Na3MnF6 (P21/c): theory against experiment

Volume: calculated: r²SCAN+U+rVV10 12.15 Å³/atom; r²SCAN+U 12.37 Å³/atom | measured: 12.55 Å³/atom (diffraction)